Simulation summary

Crystal; Symmetry; System; Theory; Remark; Result; measured
K2MnCl4Br2; I4/mmm, no. 139; -; LDA; -; net spin moment 0.33 μ_B/atom; -
chalcopyrite MgSiP2; I-42d, no. 122; -; r2SCAN; -; "cell length a 5.722 Å; c 10.19 Å; density ρ 2.276 g/cm3; mean nearest-neighbour distance 2.326 Å; d_min(Mg–first shell) 2.545 Å; maximum distance from Mg to its first-shell neighbors 2.545 Å"; a = 5.72, c = 10.11 Å, density = 2.29 g/cm³ (chalcopyrite, from lattice constants)
NbP2; C2/m; -1% biaxial strain in the (001) plane; AM05; -; "E_strained − E_unstrained 3.197 meV atom⁻¹; average in-plane stress (tensile positive) -3.107 GPa"; -
CuYCl4; I-4, no. 82; -; r2SCAN; -; "density ρ 2.880 g/cm3; mean nearest-neighbour distance 2.346 Å; ⟨dNN⟩ (Y site, 4-fold coordination) 2.524 Å"; -
KRbNa2S2; P4mm, no. 99; -; HSE06; -; "density ρ 2.397 g/cm3; mean nearest-neighbour distance 2.970 Å; cell length a 4.651 Å; c 7.514 Å; ⟨dNN⟩ (K site, 9-fold coordination) 3.465 Å"; -
Mo2ReSSe5; Cm, no. 8; (001) in-plane biaxial strain of -2.4%; LDA; -; N(E) within ~0.2 eV of EF 0.420 states/eV per atom; -
LaZrBiO6; P312, no. 149; with the lattice vectors of LaZrSbO6; LDA; -; computed smallest valence-to-conduction band gap at the same k-point 2.172 eV; -
TiVC; P4/nmm, no. 129; -; MACE-MPA-0 (machine-learned potential); -; bulk elastic modulus 238 GPa; -
SrPtAuZn; R3m, no. 160; -; r2SCAN; -; lowest Γ-point phonon frequency excluding acoustic modes (imaginary reported as negative) 80.33 1/cm; -
CuAl2-type FeGe2; -; -; PET-OMat-S (machine-learned potential); -; lowest Γ-point phonon frequency excluding acoustic modes (imaginary reported as negative) 132.6 1/cm; -
RaAl2Br6; R3, no. 146; with the lattice vectors of RaGa2Br6; r2SCAN+D3(BJ); -; lowest Γ-point phonon frequency excluding acoustic modes (imaginary reported as negative) 22.30 1/cm; -
Mn2Fe4Al3In3; I4/mmm, no. 139; -; PBEsol; doubtful; "mean nearest-neighbour distance 2.657 Å; c 21.62 Å"; -
Rb2S; P42/mnm; -; r2SCAN; -; E_f -1.11 eV/atom; Rb2S (Fm-3m): formation enthalpy = -83.2 kcal/mol (298 K)
In3GaS4Te2; Cm, no. 8; -; PBEsol; -; static dielectric constant κ 9.4; -
Co3Si; P63/mmc; +1% biaxial strain in the (10-10) plane; PBEsol; -; average volume per atom 10.2 Å³/atom; -
Au2Ga2Te3Se; C2; -3.6% biaxial strain in the (001) plane, other dimensions held; r2SCAN; -; "mean nearest-neighbour distance 2.508 Å; d_min(Te–first shell) 2.570 Å; maximum distance from Te to its first-shell neighbors 2.693 Å"; -